DFT results

formula  space group  system  method  remark  result  lab value
YHo₃N₄  Pm3̄m  -  GGA-PBEsol  -  formation energy per atom -1.76 eV per atom  -
Zr7NbN8  C2/m  -  GGA-PBEsol  -  DOS within ~0.4 eV of EF 0.347 states/eV per atom  -
aluminum arsenide (AlAs)  -  -  RPBE  -  volume 24.1 A^3/atom  volume = 22.67 Å³/atom (diffraction)
KLaHfScO₆  F4̄3m  -  MACE-MPA-0 (machine-learned potential)  -  min. optical phonon freq. at Γ (imag. as negative) -228.6 cm-1  -
ZrCl  F-43m  -  PBE+D3(BJ)  -  ρ_calc 4.494 g/cc; mean nearest-neighbour (NN) spacing 2.477 Å; a-axis length 5.721 Å; minimum pair distance r_min around Zr sites 2.477 Å  -
SnGeSeTe  Amm2  -1.5% biaxial strain parallel to (001)  GGA-PBEsol  -  a-axis length 5.831 Å; length of lattice vector b 5.856 Å; c lattice constant 17.89 Å; ρ_calc 6.491 g/cc; mean nearest-neighbour (NN) spacing 2.801 Å; shortest Se–neighbor distance in the first coordination shell 2.643 Å  -
t-zirconium dioxide  -  7.5 GPa  GGA-PBE  -  volume 11.1 A^3/atom  ZrO2 (P42/nmc) at ambient pressure: volume = 11.13 Å³/atom (diffraction)
HfZr₃Se₈  R3̄m  -  r²SCAN  -  ρ_calc 6.687 g/cc; mean nearest-neighbour (NN) spacing 2.675 Å; a-axis length 4.998 Å; c lattice constant 37.32 Å; Se-site bond length averaged over the 4 nearest neighbours 2.858 Å  -
LaYAl₂O₆  I4̄2m  -1.2% uniaxial deformation along [100]  PET-MAD-S 1.6 (machine-learned potential)  -  strain-induced change in total energy 1.549 meV per atom; σ_uniaxial (tensile > 0) -3.942 GPa  -
SnSi₃O₈  C2/m  under +1.5% shear between [100] and [010]  HSE06@PBE  -  calculated bandgap energy 5.01 eV  -
LiAg₇  Fm3̄m  -  GGA-PBE  -  formation energy per atom -0.08 eV per atom  -
InAl₃O₆  R3  -  GGA-PBEsol  -  B0 214 GPa  -
Pb₂ZrSnO₆  Pmm2  +2.4% biaxial strain parallel to (010)  GGA-PBEsol  -  volume 14.6 A^3/atom  -
Cu₂InGaO₄  P2/m  -2% uniaxial deformation along [100]  LDA  -  strain-induced change in total energy 2.796 meV per atom; σ_uniaxial (tensile > 0) -3.567 GPa  -
Nb4AsP3  Pmm2  -  GGA-PBE  -  DOS within ~0.4 eV of EF 0.288 states/eV per atom  -
ScBAs₂  Amm2  -  SevenNet-0 (machine-learned potential)  without LO-TO splitting  highest-frequency Γ mode without LO–TO splitting 774 cm-1  -
Ta₂Nb₂WC₅  R3̄m  -2% biaxial strain parallel to (0001)  GGA-PBEsol  -  volume 10.6 A^3/atom  -
η-Hf₃N₂  -  +2% uniaxial deformation along [0001]  GGA-PBEsol  -  DOS within ~0.2 eV of EF 0.339 states/eV per atom  -
InGa7Se8  P3m1  -  PBE+D3(BJ)  -  volume 25.1 A^3/atom  -
ScPbSbBr₂  P6̄m2  -  rVV10  -  volume 42.8 A^3/atom  -
BaPbSn₂O₆  P4/mmm  -  LDA  -  calculated bandgap energy 0.97 eV  -
Li2CdSiS4  I-4  -3% uniaxial strain along [001]  GGA-PBE  -  volume 21.1 A^3/atom  -
Ru₂Ir  C2/c  -  optB88-vdW  -  DOS within ~0.2 eV of EF 0.853 states/eV per atom  -
In3Na5O4  Cm  -  rev-vdW-DF2  -  formation energy per atom -1.03 eV per atom  -
TiW₂Se₆  R3̄  -  r²SCAN  -  DOS within ~0.2 eV of EF 0.391 states/eV per atom  -
In₈P₇As  Cm  -  r²SCAN  -  volume 26.1 A^3/atom  -
WReO₆  P4/mmm  -  LDA (VWN)  -  DOS within ~0.2 eV of EF 0.165 states/eV per atom  -
Al₂NP  P3m1  -  HSE06  -  calculated bandgap energy 0.21 eV  -
Ga2Al2SnO8  C2/m  -  GGA-PBEsol  -  B0 163 GPa  -
SrCaTiO₄  I4mm  -  GGA-PBE  -  formation energy per atom -3.06 eV per atom  -
ZnO  F-43m  -3% uniaxial strain along [111]  PET-OMat-S (machine-learned potential)  without LO-TO splitting  highest-frequency Γ mode without LO–TO splitting 371 cm-1  unstrained ZnO (P63mc): highest zone-centre phonon = 551.7 cm⁻¹ (single crystal, 10 K, inelastic neutron scattering)
LaScTa₂O₈  Cm  +1% uniaxial deformation along [100]  MACE-MPA-0 (machine-learned potential)  -  strain-induced change in total energy 0.442 meV per atom; σ_uniaxial (tensile > 0) 1.019 GPa  -